Formula  Space group  System  Theory  Remark  Result  measured
rhombohedral Cs2SeN2  R-3m  -  DFT (r2SCAN)  without LO-TO splitting  highest Γ-point phonon frequency 2336 1/cm  -
hexagonal Sn3Nb2TaSe6  P-62m  -  MACE-MPA-0 (machine-learned potential)  -  arithmetic mean of the Voigt and Reuss shear moduli 23.36 GPa; E_VRH 62.22 GPa; highest zone-center phonon frequency of the computed cell 290.8 1/cm; formation energy referenced to the P-6m2 phases of TaSnSe2 and NbSnSe2 -2.060 meV per atom; Poisson's ratio ν_H in the Hill approximation 0.332  -
tetragonal Al2InIr3  P4/mmm  keeping the Ni3InAl2 lattice  DFT (PBEsol)  -  basal-plane ρ_e-ph at 300 K 4.053 μΩ cm; ρ_c (phonon-limited, 300 K) 5.754 μΩ cm; e-ph coupling constant 0.253; electron mean free path at 300 K 76.50 nm  -
monoclinic Sn3Pb3SeS5  Cm  under biaxial strain of +1.5% in the (100) plane  DFT (PBEsol)  -  atomic volume 26.2 Å³/atom  -
ilmenite-type zinc metasilicate  R-3  under 5 GPa  DFT (r2SCAN)  -  atomic volume 8.8 Å³/atom  ZnSiO3 (C2/c) at ambient pressure: volume 11.05 Å³/atom (diffraction)
orthorhombic Hg3Cd2S3Se2  Imm2  under biaxial strain of -1.2% in the (001) plane  Stillinger-Weber (force field)  -  frequency of the lowest Γ-point optical mode (negative values denote imaginary frequencies) 43.54 1/cm  -
tetragonal Pd2NiTi  P4/mmm  -  TM  -  atomic volume 13.6 Å³/atom  -
tetragonal Al5In2P7  I-4m2  -  PET-OMat-S+D3(BJ) (machine-learned potential)  -  atomic volume 21.6 Å³/atom  -